Computed values

According to r2SCAN+rVV10, Nb2SiO7 (space group P-1) has a crystal density of 4.27 g/cm^3, an E_hull (compound itself excluded from the hull) of 25 meV/atom and a cohesion energy of 6.77 eV/atom.

At the r2SCAN level, TiCr2GeC2 (space group P6_3/mmc) shows a largest atom-resolved magnetic moment of 1.91 μB, a magnetization of 0.71 T, a magnitude of the spin polarization at the Fermi level of 28 % and an energy by which FM order is favored over the best competing order of 5 meV per magnetic atom.

According to r2SCAN, Ag2HfTiO5 (space group Cmm2) has a crystal density of 6.99 g/cm^3, an E_hull (compound itself excluded from the hull) of 62 meV/atom and a cohesion energy of 5.81 eV/atom.

According to r2SCAN, Zn2PN3 (space group Cc) has a G of 104 GPa and a modulus of elasticity in tension of 265 GPa.

At the r2SCAN level, HfMo3O6 (space group R-3) shows an atomic volume of 13 Å^3/atom.

At the r2SCAN level, CaF2 (space group Fm-3m) shows an atomic volume of 13 Å^3/atom. As measured, CaF2 (Fm-3m) has a volume of 13.59 Å³/atom (298 K, diffraction).

At the r2SCAN level, the TiNb4Te2S6 (0001) surface (space group P6_3/mmc) shows a surface energy γ of 0.7 J m⁻².

At the r2SCAN+U level, Ni2Rh2O5 (space group P321) shows a formation energy from the elements of -1.0 eV/atom.